{"compound": "Cs2AlGaS4", "space_group": "C2", "method": "HSE06@PBE", "calculated Eg^dir [eV]": 4.313}
{"compound": "Al4Se3S", "space_group": "P3m1", "system": "+0.5% uniaxial strain along [11-20]", "method": "HSE", "calculated Eg^dir [eV]": 3.054}
{"compound": "pre-perovskite PbTiO3", "system": "under biaxial strain of +1.5% in the (001) plane", "method": "WC", "calculated Eg^dir [eV]": 2.361}
{"compound": "In2GaAlO6", "space_group": "P-6m2, No. 187", "method": "PBEsol+D3", "calculated Eg^dir [eV]": 2.021}
{"compound": "wurtzite CdTe", "space_group": "P63mc, No. 186", "method": "HSE06@PBE", "calculated Eg^dir [eV]": 1.494, "observed": "CdTe (P63mc): band gap 1.47 eV (film, UV-Vis absorption)"}
{"compound": "CdPbO2", "space_group": "P4mm, No. 99", "system": "at a pressure of 3 GPa", "method": "PBE0@PBE", "calculated Eg^dir [eV]": 3.249}
{"compound": "ordered Mg0.75Zn0.25O", "space_group": "P4/mmm, No. 123", "system": "[001] axis strained uniaxially by -1.2%", "method": "HSE06@PBE", "calculated Eg^dir [eV]": 5.030}
{"compound": "SiO2", "space_group": "C2221, No. 20", "system": "under biaxial strain of -4.5% in the (100) plane", "method": "HSE", "calculated Eg^dir [eV]": 7.678, "observed": "unstrained SiO2 (P42/mnm): optical gap 8.75 eV (single crystal, 290 K, optical absorption threshold)"}